Fe2CoNi3 (space group C2, monoclinic), (100) surface, 4.1 Å thin film by DFT-PBE => work function φ 4.90 eV
AuIn (space group P4/mmm), (110) surface, 13.0 Å film by DFT-PBEsol => work function φ 4.40 eV
CoAgAl (space group P3m1), (11-20) surface, 5.6 Å film by DFT-PBEsol => work function φ 4.03 eV
rock salt YBi (space group Fm-3m, cubic), (001) surface, 12.5 Å thin film by DFT-PBE => work function φ 4.00 eV
FeS (space group P4/nmm), sheet, 3 layers by MS2 (remark: doubtful) => work function φ 4.87 eV
C, B_C center in a sheet, 12.5% B-doped, at an in-plane biaxial strain of +2% by DFT-PBEsol (remark: doubtful) => work function φ 5.61 eV
TaWC2 (space group C2/m), (010) surface, 6.2 Å film by DFT-PBE => work function φ 4.39 eV
NiCu5, (010) film, about 11 Å thick by optB88-vdW => work function φ 4.65 eV
HfZrSi2 (space group P21/m), (010) surface, 5.7 Å film by WC => work function φ 3.60 eV
TiAl3-type TaPd3, (100) surface, 3.9 Å thin film by DFT (LDA) => work function φ 5.26 eV
MnCoGe2 (space group C2/m, monoclinic), (100) surface, 5.5 Å thin film by vdW-DF-cx => work function φ 4.35 eV
δ-NbNi3, (100) surface, 4.2 Å thin film by DFT-PBEsol => work function φ 4.89 eV
MnCo3 (space group Pm-3m), (111) surface, 7.9 Å film by DFT-PBEsol (remark: doubtful) => work function φ 5.33 eV
RuGa3 (space group P4_2/mnm, tetragonal), (100) surface, 12.8 Å thin film by DFT (LDA) => work function φ 4.50 eV
Si2CGe (space group R3m, rhombohedral), (11-20) surface, 5.1 Å thin film by DFT-PBE => work function φ 4.78 eV
CdSbSe3, neutral Vac_Sb center in a sheet, supercell size: 30 atoms by SCAN => work function φ 6.05 eV
pyrite-type CuSe2, (001) surface, 6.0 Å thin film by DFT (LDA) => work function φ 5.34 eV
Ru3Ni (space group Cmc2_1, orthorhombic), (110) surface, 9.0 Å thin film by DFT (LDA) => work function φ 4.82 eV
WC-type NbN (space group P-6m2, hexagonal), (11-20) surface, 8.9 Å thin film by DFT-PBE => work function φ 4.07 eV; vs experiment: NbN (phase not stated): work function 3.92 eV
SbSe3 (space group P4/mmm), (100) surface, 8.7 Å film by DFT-r2SCAN => work function φ 4.61 eV
V3Mn (space group Cmmm, orthorhombic), (010) surface, 8.5 Å thin film by DFT-PBE (remark: doubtful) => work function φ 4.79 eV
TiSnSSe3 (space group Pm, monoclinic), 2D sheet, 1 monolayer by r2SCAN+D3(BJ) (remark: doubtful) => work function φ 5.94 eV
B31 NiSi, (100) surface, 10.2 Å thin film by DFT-PBEsol => work function φ 4.90 eV; vs experiment: NiSi (Pnma): work function 4.82 eV
Sr, (10-10) thin film, thickness: approx. 7 Å by RPBE => work function φ 2.46 eV
AsPTe3, neutral Vac_P center in a sheet, supercell size: 30 atoms by revPBE+D3(BJ) => work function φ 4.67 eV
Ca2N (space group R-3m, rhombohedral), (11-20) surface, 5.4 Å thin film by DFT-PBE => work function φ 2.42 eV; vs experiment: Ca2N (R-3m): work function 3.5 eV (photoemission)
GePb2 (space group I-4m2, tetragonal), (100) surface, 4.7 Å thin film by PW91 => work function φ 3.75 eV
NbS2, 2D sheet by DFT-PBEsol => work function φ 6.11 eV
HfTa4C5 (space group C2/m, monoclinic), (100) surface, 4.6 Å thin film by DFT-PBEsol => work function φ 4.52 eV
TiC, (001) thin film, ~13 Å thick, outermost Ti replaced by Zr by DFT-PBE => work function φ 3.56 eV
LiBi (space group P4/mmm, tetragonal), (110) surface, 14.2 Å thin film by DFT-PBEsol => work function φ 3.90 eV
SnBiSbTe4, I_Te center (next to 3 Bi and 3 Sn) in a sheet, 1 out of 16 by PW91 => work function φ 3.96 eV